Simulation summary

Compound & Symmetry & System & Functional & Remark & Result & measured \\
\hline
KTl & Cmce & neutral O interstitial, 24-atom cell, Tl-rich & LDA & doubtful: it includes the strain energy of another functional's geometry & formation energy -3.06 eV & - \\
thortveitite (Sc$_{2}$Si$_{2}$O$_{7}$) & C2/m, No. 12 & Zn substituting for Si (ZnSi), site fraction 1/8 & r²SCAN & - & total magnetization of the cell 2 μB; max. atomic spin moment m$_{s}$ 0.758 μB & - \\
CoTe & P4/nmm, No. 129 & Br substituting for Te (BrTe), site fraction 1/16 & LDA & doubtful: it includes the strain energy of another functional's geometry & substitution energy E$_{sub}$ 0.10 eV & - \\
SiC (0 1 0) surface & Amm2, No. 38 & 9.4-Å-thick slab & r2SCAN+rVV10 & - & work function Φ 4.56 eV & SiC (hexagonal (listed as wurtzite), P63mc): work function 4.4 eV \\
AuCu$_{2}$GeTe$_{4}$ & I$\bar{4}$2m, No. 121 & neutral Cu vacancy (VCu), 32-atom host supercell, chemical potentials taken from the elemental phases & SevenNet-l3i5 (machine-learned potential) & - & formation energy 0.41 eV & - \\
Fe$_{5}$Pt$_{2}$Pd$_{2}$Ni (1 1 0) surface & P4mm, No. 99 & 5.6-Å-thick slab & r²SCAN & - & work function Φ 4.69 eV & - \\
Pt$_{2}$Cu & - & slab model of the (0001) surface, thickness ≈ 13 Å, Ni substituted for the outermost Pt & LDA (VWN) & doubtful & magnetic moment per atom 0.23 μ_B/atom & - \\
Rh6CuAl5 & Cmmm & - & r²SCAN & - & unit-cell edge length a 4.197 Å; b-axis length 12.60 Å; unit-cell edge length c 5.942 Å; mass per unit volume 8.626 g/cm³; average nearest-neighbor distance ⟨d$_{NN}$⟩ 2.552 Å; minimum atomic pair distance r$_{min}$ 2.547 Å & - \\
Pb$_{4}$SnS$_{5}$ (1 1 0) surface & I4/m, No. 87 & 6.6-Å-thick slab & r2SCAN+rVV10 & - & calculated smallest valence-to-conduction band gap at the same k-point 1.049 eV & - \\
La$_{2}$W$_{2}$O$_{9}$ & P$\bar{1}$, No. 2 & - & HSE & - & unit-cell edge length a 7.018 Å; b-axis length 7.366 Å; unit-cell edge length c 7.291 Å & a = 7.249, b = 7.288, c = 7.043 Å (neutron powder diffraction, on the paper's own axes) \\
TiRuSi & Pnma, No. 62 & As substituting for Si (AsSi), site fraction 1/8 & HISS & - & electronic DOS in a window of about ±0.4 eV centered on the Fermi energy 0.254 states/eV per atom & - \\
Nb$_{3}$AsP$_{2}$ & Fdd2, No. 43 & - & MACE-MPA-0 (machine-learned potential) & - & heat of formation -0.86 eV/atom & - \\
Ta$_{2}$CN & P$\bar{6}$m2, No. 187 & - & GGA-PBEsol & - & mean atomic volume 10.9 Å³ per atom & - \\
Ag$_{3}$AsS$_{4}$ & Pmn2$_{1}$, No. 31 & Se substituting for S (SeS) (site 1 of 3), site fraction 1/16 & LDA & doubtful: it includes the strain energy of another functional's geometry & substitution energy E$_{sub}$ 0.35 eV & - \\
CoGa$_{4}$Al & I4/mcm, No. 140 & neutral Co vacancy (VCo), 24-atom supercell & r²SCAN & - & average displacement of first-nearest-neighbor atoms away from the defect site -0.001 Å; maximum host-atom displacement 0.101 Å & - \\
InBiO2 & P63/mmc & (10-10) surface, 11.6 Å film & r²SCAN & doubtful & γ$_{surf}$ 0.66 J/m² & - \\
La$_{8}$P$_{3}$NS$_{3}$ & R$\bar{3}$m, No. 166 & Se substituting for P (SeP), site fraction 1/6 & GGA-PBEsol & - & substitution energy E$_{sub}$ -0.89 eV & - \\
Cd2HgSe2Te & Imm2 & (010) surface, 11.1 Å film & optB86b-vdW & - & ionization potential 5.39 eV & - \\
SnGeSeTe (11$\bar{2}$0) surface & R3m, No. 160 & 6.3-Å-thick slab & GGA-PBEsol & - & ionization potential 4.54 eV & - \\
Ru2CoCu2Al5 & P4mm & Ni substituting for Co, 1 in 4 & MS-PBEl & doubtful: it includes the strain energy of another functional's geometry & substitution energy E$_{sub}$ -0.24 eV & - \\
LaPdZn$_{2}$Si (1 0 0) surface & Imm2, No. 44 & 8.5-Å-thick slab & MGGAC & - & electronic DOS in a window of about ±0.2 eV centered on the Fermi energy 0.427 states/eV per atom & - \\
Ag$_{4}$Sn$_{3}$Se$_{8}$ & R$\bar{3}$m, No. 166 & neutral Se vacancy (VSe) (4-fold site), 30-atom supercell & BEEF-vdW & - & electronic DOS in a window of about ±0.4 eV centered on the Fermi energy 0.403 states/eV per atom & - \\
Cs$_{4}$Cl$_{3}$Br & Cmmm, No. 65 & I substituting for Cl (ICl) (site 2 of 2), site fraction 1/12 & HSE & - & calculated max. energy gap near E$_{F}$ 5.264 eV; calculated HOMO-LUMO energy gap ΔE$_{HL}$ 5.264 eV & - \\
ScTi$_{2}$InC & P4/mmm, No. 123 & neutral C vacancy (VC), 30-atom supercell & LDA & - & electronic DOS in a window of about ±0.4 eV centered on the Fermi energy 0.865 states/eV per atom & - \\
Pt7Au2 & P-31m & - & GGA-PBEsol & - & elastic modulus C$_{33}$ 365.8 GPa; elastic modulus C$_{44}$ 45.66 GPa; Hill-averaged Poisson ratio 0.392; v$_{L}$ (polycrystal) 4.029 km/s; v$_{t}$ (polycrystal) 1.696 km/s; Θ$_{D}$ (elastic) 229.4 K & - \\
La3Pt4Ge2 & C2/m & (010) surface, 4.3 Å film & GGA-PBEsol & - & work function Φ 3.35 eV & - \\
Au3Ag2In2 & P-1 & - & MS-B86bl & - & calculated energy band gap 0.00 eV & - \\
Sc$_{2}$CoSi$_{2}$ & C2/m, No. 12 & neutral Sc vacancy (VSc) (6-fold site), 30-atom host supercell, chemical potentials taken from the elemental phases & PET-OMat-S (machine-learned potential) & - & formation energy 3.14 eV & - \\
Cd$_{4}$AsSe$_{2}$I (1 0 0) surface & I$\bar{4}$2m, No. 121 & 9.3-Å-thick slab & GGA-PBEsol & - & γ$_{surf}$ 0.39 J/m² & - \\
KICl2 & P63/mmc & (11-20) surface, 5.0 Å film & HSE & - & calculated smallest valence-to-conduction band gap at the same k-point 3.623 eV & - \\
HfNbAg$_{2}$Ge$_{4}$ & Imma, No. 74 & - & r2SCAN+D3(BJ)-ATM & doubtful: it includes the strain energy of another functional's geometry & mixing energy relative to HfAgGe$_{2}$ and NbAgGe$_{2}$ in the P4/nmm structure -6.064 meV per atom & - \\
Nb$_{2}$W$_{3}$Mo$_{6}$ & C2/m, No. 12 & - & PET-OMAD-S (machine-learned potential) & - & heat of formation -0.03 eV/atom & - \\